We ran r²SCAN on triclinic ruthenium molybdenum selenide (RuMo2Se4) in P1 and found that its average volume per atom is 21.7 Å³/atom.

When tetragonal ordered Cs0.5Na0.5Co2As2 in P4/mmm is calculated with r²SCAN, the average volume per atom is 19.1 Å³/atom.

We ran r²SCAN on hexagonal ordered CaMg0.5Cd1.5 in P6_3/mmc and found that its average volume per atom is 25.4 Å³/atom.

When monoclinic Be1 O8 P2 Si1 in C2 is calculated with r²SCAN, the average volume per atom is 12.3 Å³/atom.

When triclinic TlAlF4·H2O in P-1 is calculated with r²SCAN, the average volume per atom is 12.4 Å³/atom.

When Cu2IO6 in C2/m is calculated with r²SCAN, the average volume per atom is 12.1 Å³/atom.

We ran r2SCAN+U on triclinic silver titanium fluoride (Ag3Ti2F14) in P1 and found that its average volume per atom is 19.2 Å³/atom.

We ran r²SCAN on tetragonal intermetallic Nb2Os in I4/mmm and found that its average volume per atom is 16.7 Å³/atom.

We ran r²SCAN on Sr2MgIF5 in C2/m and found that its average volume per atom is 18.0 Å³/atom.

When tetragonal thallium silver titanium sulfide (Tl2Ag2TiS4) in I-42m is calculated with r2SCAN+rVV10, the average volume per atom is 28.4 Å³/atom.

When CaCoC2H in Amm2 is calculated with r²SCAN, the average volume per atom is 10.1 Å³/atom.

We ran r2SCAN+U on orthorhombic beryllium vanadium oxide (BeV2O6) in Ama2 and found that its average volume per atom is 14.6 Å³/atom.

We ran r²SCAN on tetragonal barium palladium germanide (BaPd4Ge4) in I4/m and found that its average volume per atom is 19.9 Å³/atom.

We ran r2SCAN+rVV10 on orthorhombic Br1 Cs2 F3 Zn1 in Pnma and found that its average volume per atom is 25.1 Å³/atom.

We ran r²SCAN on tetragonal intermetallic LiCeBi2 in P4/nmm and found that its average volume per atom is 27.9 Å³/atom.

When tetragonal sodium barium copper oxide (NaBa2CuO3) in P4/mmm is calculated with GGA-PBE, the average volume per atom is 19.7 Å³/atom.

We ran r2SCAN+U on rhombohedral rubidium lithium cobalt fluoride (Rb2LiCoF6) in R-3m and found that its average volume per atom is 14.1 Å³/atom.

When orthorhombic Br2 Mo1 Nb1 S2 in Imm2 is calculated with r2SCAN+rVV10, the average volume per atom is 21.6 Å³/atom.

When tetragonal thallium gallium sulfide (TlGaS2) in I4/mcm is calculated with r2SCAN+rVV10, the average volume per atom is 23.4 Å³/atom.

When PaVF6 in Fm-3m is calculated with r2SCAN+U, the average volume per atom is 19.5 Å³/atom.

When rhombohedral potassium titanium selenide (KTiSe2) in R-3m is calculated with r²SCAN, the average volume per atom is 24.1 Å³/atom.

When K3Mn2Pd2F12 in P1 is calculated with r2SCAN+U, the average volume per atom is 15.2 Å³/atom.

We ran r2SCAN+U on monoclinic thallium manganese oxide (Tl2MnO3) in C2/c and found that its average volume per atom is 16.6 Å³/atom.

When O3 Sb2 (Fd-3m) is measured, the volume is 17.17 Å³/atom (diffraction). We ran GGA-PBE on cubic O3 Sb2 in I-43m and found that its average volume per atom is 31.8 Å³/atom.

We ran r²SCAN on Hf3Ta2Ga4 in P63/mcm and found that its average volume per atom is 17.6 Å³/atom.

When rhombohedral silver bismuth chloride (AgBiCl6) in R-3 is calculated with r²SCAN, the average volume per atom is 27.1 Å³/atom.

Measurements on Rb2Hg2PdCl8 (C2/m) find a volume of 27.85 Å³/atom (diffraction). We ran GGA-PBE on monoclinic rubidium mercury palladium chloride (Rb2Hg2PdCl8) in C2/m and found that its average volume per atom is 31.6 Å³/atom.

We ran r²SCAN on Cs2KOsO6 in Cmcm and found that its average volume per atom is 18.7 Å³/atom.

We ran r²SCAN on tetragonal Br4 Cl1 Cs3 Mg1 in I4/mcm and found that its average volume per atom is 39.3 Å³/atom.

When Fe1 O4 P1 (P3121) is measured, the volume is 13.62 Å³/atom (173 K, diffraction). When monoclinic Fe1 O4 P1 in Cc is calculated with r2SCAN+U, the average volume per atom is 16.7 Å³/atom.

We ran r2SCAN+U on RbAgNi2F6 in Fm-3m and found that its average volume per atom is 13.0 Å³/atom.

When Gd2MgMnO6 in R-3 is calculated with r2SCAN+U, the average volume per atom is 11.0 Å³/atom.